Simulation summary

compound  space group  system  theory  remark  work function [eV]  measured
FeNiB2  P21/m, no. 11  (010) facet, 4.5 Å thick film  DFT (PBEsol)  doubtful: the k-mesh, or the interpolation on it, may be too coarse  5.31  -
Sb4Se3Te3  -  Bi substituting for Se (site 3 of 3) in a sheet, 1 in 6  DFT (PBE)  doubtful  5.07  -
TiVS2  -  (010)-oriented film, about 12 Å thick, orientation given in the ordered crystal's axes, with hafnium in place of the outermost titanium  rVV10  -  3.92  -
molybdenum diphosphide  Cmc21, no. 36  (010) facet, 5.6 Å thick film  DFT (PBE)  -  5.01  -
tantalum(IV) selenide  P63/mmc, no. 194  nanosheet, 1 monolayer  PBE+D3(BJ)  -  5.35  TaSe2 (P63/mmc): work function 5.5 eV (film, 4 layers, in-situ ultraviolet photoemission)
NiCuAl2  P4/mmm, no. 123  (110) facet, 10.2 Å thick film  DFT (PBEsol)  -  4.74  -
W2Mo  C2/m  (100) surface, 4.8 Å film  DFT (PBE)  -  4.12  -
B2 MgAg  Pm-3m  (110) surface, 7.0 Å film  DFT (PBEsol)  -  4.02  -
Ag2CuIn  I-4m2, no. 119  (100) facet, 8.1 Å thick film  PBE+D3  -  4.26  -
NbMoS4  Cm  sheet, 3 layers  vdW-DF-C09  -  6.22  -
CoCu  R-3m  (11-20) surface, 8.6 Å film  DFT (PBEsol)  -  4.58  -
CoFe  P21/m, no. 11  (010) facet, 16.0 Å thick film  DFT (PBE)  -  4.82  -